DFT results

When Sc2GeSnO6 (R3) is calculated with DFT-PBEsol, the directionally averaged hole effective mass (harmonic mean) is 2.126 m₀, the arithmetic mean of the Voigt and Reuss shear moduli is 51.10 GPa, the modulus of elasticity (Hill average) is 138.1 GPa, the stiffness matrix element C11 is 249.2 GPa and the stiffness matrix element C12 is 162.4 GPa.

We ran PBEsol+SOC on InO₄Os (No. 14) and found that its magnetic moment per atom is 0.04 μB/atom.

We ran hybrid DFT (HSE06) on CaMoO₄ (No. 13) and found that its cell volume per atom is 13.0 Å^3/atom. As measured, CaMoO4 (I41/a) has a volume of 12.99 Å³/atom (298 K, diffraction).

We ran hybrid DFT (HSE06) on CdCu₂Se₄Sn (No. 121) (with the lattice vectors of Cu₂ZnSnSe₄) and found that its theoretical energy band gap is 0.77 eV. In experiments on unstrained CdCu2Se4Sn (tetragonal, I-42m), the band gap is 0.89 eV.

When AuGa₅Te₈ (No. 111) is calculated with PET-OMat-S (machine-learned potential), the cell volume per atom is 32.2 Å^3/atom.

We ran DFT (LDA) on HgMgS₂ (No. 166) (ε_biax = +1% in the (0001) plane) and found that its theoretical energy band gap is 1.44 eV.

We ran MACE-MPA-0 (machine-learned potential) on CrIr₃ (No. 221) (uniaxial [111] strain of +3%, laterally clamped) (remark: without LO-TO splitting) and found that its highest optical phonon frequency at Γ is 173 cm⁻¹.

We ran r2SCAN+rVV10 on O₆PbTa₂ (No. 123) (under uniaxial strain of +2.25% in the [001] direction) and found that its cell volume per atom is 13.9 Å^3/atom.

When C₃Nb₂Zr₂ (No. 160) is calculated with DFT (r2SCAN), the density is 7.046 g/cm^3, the average nearest-neighbor distance is 2.233 Å, the cell parameter a is 3.242 Å, the length of lattice vector c is 31.41 Å and the mean radius of the first coordination shell around the zirconium site is 2.334 Å.

When AlMoRh (No. 44) (with the lattice vectors of MoRhCu) is calculated with HSEsol, the DOS near EF (about ±0.2 eV) is 0.479 states/eV per atom and the ⟨vF⟩ is 4.943 10⁵ m/s.

We ran DD-r2SCANH on Sr2SSe (R3m) and found that its theoretical energy band gap is 3.94 eV.

We ran DFT-PBEsol on Ta₅Zn (No. 189) and found that its density is 15.44 g/cm^3, its average nearest-neighbor distance is 2.882 Å, its cell parameter a is 4.997 Å, its length of lattice vector c is 4.824 Å and its average of the 12 shortest interatomic distances from the Ta site is 2.908 Å.

When La₂MgO₆Zr (No. 148) is calculated with SOGGA (remark: without LO-TO splitting), the highest optical phonon frequency at Γ is 700 cm⁻¹.

When La2CuAgGe2 (P-6m2) is calculated with MACE-MPA-0 (machine-learned potential) (remark: without LO-TO splitting), the highest optical phonon frequency at Γ is 192 cm⁻¹.

We ran DFT (r2SCAN) on AcNaPb₂SSe₃ (No. 71) and found that its cell volume per atom is 29.0 Å^3/atom.

When CdZn2STe2 (I-4m2) is calculated with hybrid DFT (HSE06), the theoretical energy band gap is 1.70 eV.

We ran DFT-PBEsol on Ge₃Pb (No. 160) and found that its compression modulus is 51 GPa.

When Ge₅SSe₄ (No. 12) is calculated with hybrid DFT (HSE06), the formation energy is -0.14 eV/atom.

We ran SevenNet-0+D3(BJ) (machine-learned potential) on BrHOTh (No. 166) (with the lattice vectors of ThOHCl) (remark: without LO-TO splitting) and found that its highest optical phonon frequency at Γ is 1372 cm⁻¹.

When CaMn₂NSi₂ (No. 139) is calculated with DFT (r2SCAN) (remark: not the ground state), the formation energy is -0.55 eV/atom.

We ran DFT-PBEsol on AuBa₂LiO₄ (No. 123) and found that its compression modulus is 87 GPa.

We ran HSE12 on IrRhW₂ (No. 25) and found that its DOS near EF (about ±0.2 eV) is 0.483 states/eV per atom and its ⟨vF⟩ is 6.749 10⁵ m/s.

We ran BEEF-vdW on Al₂Ga₂P₃Sb (No. 5) (pressure: 6 GPa) and found that its theoretical direct band gap is 1.249 eV.

We ran DFT-PBEsol on B₄HfTi (No. 71) and found that its resistivity ρ at 300 K is 5.8 micro-ohm cm.

When PtTeS (P3m1) is calculated with r2SCAN+D3(BJ), the theoretical energy band gap is 0.00 eV.

When Hf₂N₂Nb (No. 166) is calculated with WC, the DOS near EF (about ±0.2 eV) is 0.411 states/eV per atom.

When Sc2TiSiC (P4/mmm) is calculated with MACE-MPA-0 (machine-learned potential), the compression modulus is 114 GPa.

When La2PtSe (P4/mmm) is calculated with DFT-PBEsol (remark: without LO-TO splitting), the highest optical phonon frequency at Γ is 174 cm⁻¹.

We ran SCAN+rVV10 on Sc2SbTe (R3m) and found that its cell volume per atom is 25.4 Å^3/atom.

When In₂SSe (No. 160) is calculated with DFT (LDA), the formation energy is -0.54 eV/atom.

When Ca₆Se₈Zr (No. 225) (pressure: 1 GPa) is calculated with DFT-PBEsol (remark: without LO-TO splitting), the highest optical phonon frequency at Γ is 267 cm⁻¹.

We ran MACE-MPA-0 (machine-learned potential) on Cd₄S₂SeTe (No. 119) and found that its highest Γ-point phonon frequency of the simulation cell is 232.8 cm⁻¹.